DFT-HSE06 predicts that a neutral vacant As site (Va_As) in AlIn2P2As [P3m1, #156] (supercell size: 24 atoms) has a computed largest spacing between adjacent energy levels near the Fermi level of 0.426 eV and a computed E_gap (HOMO-LUMO) of 0.000 eV.
DFT-PBE gives a neutral vacant O site (Va_O) in Li2CuO2 (lithium cuprate) [Immm, #71] (supercell size: 25 atoms) a computed largest spacing between adjacent energy levels near the Fermi level of 0.478 eV and a computed E_gap (HOMO-LUMO) of 0.200 eV.
HSE06@PBE predicts that a neutral As-on-Al antisite defect (As_Al) in zincblende aluminum arsenide (supercell size: 54 atoms) has a computed largest spacing between adjacent energy levels near the Fermi level of 0.576 eV and a computed E_gap (HOMO-LUMO) of 0.576 eV. When undoped AlAs (cubic, F-43m) is measured, the band gap is 2.16 eV (indirect).
HSE06@PBE predicts that Hf3ZrO8 [I-42m] has a computed largest spacing between adjacent energy levels near the Fermi level of 6.403 eV and a computed E_gap (HOMO-LUMO) of 6.403 eV.
PBE+D3(BJ) predicts that MoW3S4Se4 [P1, #1] has a computed largest spacing between adjacent energy levels near the Fermi level of 0.801 eV and a computed E_gap (HOMO-LUMO) of 0.801 eV.
DFT-HSE06 predicts that Sn2SiGeO8 [Immm] has a computed largest spacing between adjacent energy levels near the Fermi level of 3.439 eV and a computed E_gap (HOMO-LUMO) of 3.439 eV.
PBE0@PBE gives In3P2As [I-4m2, #119] a computed largest spacing between adjacent energy levels near the Fermi level of 1.790 eV and a computed E_gap (HOMO-LUMO) of 1.790 eV.
DFT-HSE06 predicts that Al2AsP [P3m1, #156] has a computed largest spacing between adjacent energy levels near the Fermi level of 2.319 eV and a computed E_gap (HOMO-LUMO) of 2.319 eV.
DFT (LDA) predicts that NaCoF4 [Cmmm] has a computed largest spacing between adjacent energy levels near the Fermi level of 1.018 eV and a computed E_gap (HOMO-LUMO) of 0.235 eV.
HSE06@PBE predicts that a neutral Cl-on-Sn antisite defect (Cl_Sn) in vacancy-ordered double perovskite rubidium hexachlorostannate (supercell size: 36 atoms) (remark: doubtful) has a computed largest spacing between adjacent energy levels near the Fermi level of 1.389 eV. As measured, undoped Rb2SnCl6 (Fm-3m) has an optical gap of 4.42 eV (powder, diffuse reflectance).
DFT (LDA) predicts that a neutral vacant Mg site (Va_Mg) in ZnMgO2 [C2/m, #12] (supercell size: 48 atoms) (remark: doubtful: the moment doesn't fit the electron count, so bands are partly filled on this k-mesh) has a computed largest spacing between adjacent energy levels near the Fermi level of 2.459 eV and a computed E_gap (HOMO-LUMO) of 0.000 eV. Experimentally, Mg0.5Zn0.5O (alloy) has a band gap of 4.5 eV (film, metastable solid solution).
HSE06@PBE predicts that a neutral O interstitial in CuAu-ordered Ga2PAs [P-4m2] (32-atom cell) has a computed largest spacing between adjacent energy levels near the Fermi level of 1.910 eV and a computed E_gap (HOMO-LUMO) of 1.910 eV. In the lab, undoped Ga2PAs (alloy, F-43m) shows a band gap of 2.0 eV (300 K).
PBE+D2 gives GeSb2Se2Te2 [R3m, #160] a computed largest spacing between adjacent energy levels near the Fermi level of 0.258 eV and a computed E_gap (HOMO-LUMO) of 0.258 eV.
DFT-r2SCAN predicts that a neutral O vacancy (site 4 of 6) in MgZn5O6 [P3m1] (36-atom cell) has a computed largest spacing between adjacent energy levels near the Fermi level of 1.693 eV and a computed E_gap (HOMO-LUMO) of 1.693 eV.
mBJ gives SrInAs [P3m1] a computed largest spacing between adjacent energy levels near the Fermi level of 0.631 eV and a computed E_gap (HOMO-LUMO) of 0.631 eV.
r²SCAN+rVV10 predicts that a neutral O vacancy (site 4 of 4) in Sn3GeO8 [Pmmm] (24-atom cell) has a computed largest spacing between adjacent energy levels near the Fermi level of 1.585 eV and a computed E_gap (HOMO-LUMO) of 1.585 eV.
PBE0@PBE gives a neutral Si vacancy (site 1 of 2) in GeSi3O8 [C2] (24-atom cell) (remark: doubtful) a computed largest spacing between adjacent energy levels near the Fermi level of 3.186 eV.
vdW-DF-C09 predicts that KLaTi2O6 [P4/mmm] has a computed largest spacing between adjacent energy levels near the Fermi level of 1.851 eV and a computed E_gap (HOMO-LUMO) of 1.851 eV.
DFT-r2SCAN gives a neutral vacant Na site (Va_Na) (site 3 of 4) in Na6AsPS8 [P-4, #81] (supercell size: 32 atoms) a computed largest spacing between adjacent energy levels near the Fermi level of 2.220 eV and a computed E_gap (HOMO-LUMO) of 0.000 eV.
r²SCAN+D4 predicts that a neutral Al vacancy (site 2 of 2) in In3Al2P2As3 [Cm] (30-atom cell) (remark: doubtful: the moment doesn't fit the electron count, so bands are partly filled on this k-mesh) has a computed largest spacing between adjacent energy levels near the Fermi level of 0.617 eV and a computed E_gap (HOMO-LUMO) of 0.000 eV.
DFT-PBEsol predicts that a neutral vacant N site (Va_N) (site 2 of 6) in Al2InN3 [P3m1, #156] (supercell size: 36 atoms) has a computed largest spacing between adjacent energy levels near the Fermi level of 1.169 eV and a computed E_gap (HOMO-LUMO) of 0.000 eV.
DFT-PBEsol predicts that Zn5Mg3O8 [P3m1, #156] has a computed largest spacing between adjacent energy levels near the Fermi level of 1.249 eV and a computed E_gap (HOMO-LUMO) of 1.249 eV.
DFT-HSE06 gives γ-Ge3N4 [Fd-3m] a computed largest spacing between adjacent energy levels near the Fermi level of 3.196 eV and a computed E_gap (HOMO-LUMO) of 3.196 eV.
DFT (LDA) predicts that S-site P (P_S) in tetragonal copper(I) sulfide (25% P-doped) has a computed largest spacing between adjacent energy levels near the Fermi level of 0.421 eV and a computed E_gap (HOMO-LUMO) of 0.000 eV. When undoped Cu2S (phase not stated) is measured, the band gap is 1.2 eV (0 K).
DFT-PBE gives Zr-site Ni (Ni_Zr) in cubic barium zirconate (substitution level 1/7) a computed largest spacing between adjacent energy levels near the Fermi level of 2.153 eV and a computed E_gap (HOMO-LUMO) of 1.168 eV. When undoped BaZrO3 (cubic perovskite, Pm-3m) is measured, the band gap is 5.3 eV.
DFT-PBEsol predicts that a neutral native Al interstitial (Al_i) in AlGaSc2O6 [R3, #146] (supercell size: 40 atoms) has a computed largest spacing between adjacent energy levels near the Fermi level of 1.925 eV and a computed E_gap (HOMO-LUMO) of 0.132 eV.
DFT-r2SCAN gives Ge-site Sb (Sb_Ge) in PbLi2GeS4 [I-42m, #121] (substitution level 1/4) a computed largest spacing between adjacent energy levels near the Fermi level of 1.423 eV and a computed E_gap (HOMO-LUMO) of 0.107 eV. In the lab, undoped PbLi2GeS4 (tetragonal, I-42m) shows a band gap of 2.41 eV.
HSE06@PBE predicts that CaMg2Bi2 [P-3m1] has a computed largest spacing between adjacent energy levels near the Fermi level of 1.145 eV and a computed E_gap (HOMO-LUMO) of 1.145 eV.
DFT-PBE predicts that a neutral P-on-In antisite in zinc-blende InP [F-43m] (32-atom cell) has a computed largest spacing between adjacent energy levels near the Fermi level of 0.431 eV and a computed E_gap (HOMO-LUMO) of 0.431 eV. In the lab, undoped InP (F-43m) shows a band gap of 1.35 eV (300 K).
DFT-r2SCAN predicts that SnTiMn2O6 [R3, #146] has a computed largest spacing between adjacent energy levels near the Fermi level of 1.353 eV and a computed E_gap (HOMO-LUMO) of 1.353 eV.
DFT-HSE06 predicts that a neutral vacant In site (Va_In) (next to 1 N) in AlIn3NP3 [Amm2, #38] (supercell size: 32 atoms) has a computed largest spacing between adjacent energy levels near the Fermi level of 0.219 eV, a computed E_gap (HOMO-LUMO) of 0.219 eV, a total magnetic moment per cell of 1 Bohr magnetons and a largest local spin magnetic moment μ_spin of 0.551 Bohr magnetons.
PBE+D3(BJ) gives a neutral vacant As site (Va_As) (site 7 of 7) in Al3Ga4As7 [Cm, #8] (supercell size: 28 atoms) a computed largest spacing between adjacent energy levels near the Fermi level of 0.336 eV and a computed E_gap (HOMO-LUMO) of 0.000 eV.